Calculated properties

## SrCu2O2 (space group I41/amd)
DFT (r2SCAN) results
remark: without LO-TO splitting
highest phonon wavenumber at q = 0 (without LO–TO splitting): 606 cm-1

## Li5TaO5 (space group C2/m, no. 12)
r2SCANh results
remark: without LO-TO splitting
highest phonon wavenumber at q = 0 (without LO–TO splitting): 767 cm-1

## Nd2TiO5 (space group Pnma, no. 62)
r2SCANh results
remark: without LO-TO splitting
highest phonon wavenumber at q = 0 (without LO–TO splitting): 861 cm-1

## Ba3ZnTiWO9 (space group P63mc, no. 186)
r2SCANh results
remark: without LO-TO splitting
highest phonon wavenumber at q = 0 (without LO–TO splitting): 845 cm-1

## NaGdTi2O6 (space group Pmn21)
r2SCAN+U results
remark: without LO-TO splitting
highest phonon wavenumber at q = 0 (without LO–TO splitting): 806 cm-1

## BaS (space group Pm-3m, no. 221)
PBE0 results
remark: without LO-TO splitting
highest phonon wavenumber at q = 0 (without LO–TO splitting): 111 cm-1
lab value: BaS (Fm-3m): highest zone-centre phonon 150 cm⁻¹ (infrared reflection TO mode)

## Cd3O(OH)4 (space group P-3m1, no. 164)
r2SCAN+D4 results
remark: without LO-TO splitting
highest phonon wavenumber at q = 0 (without LO–TO splitting): 3813 cm-1

## ScGa3N4 (space group Cm, no. 8)
DFT (r2SCAN) results
remark: without LO-TO splitting
highest phonon wavenumber at q = 0 (without LO–TO splitting): 700 cm-1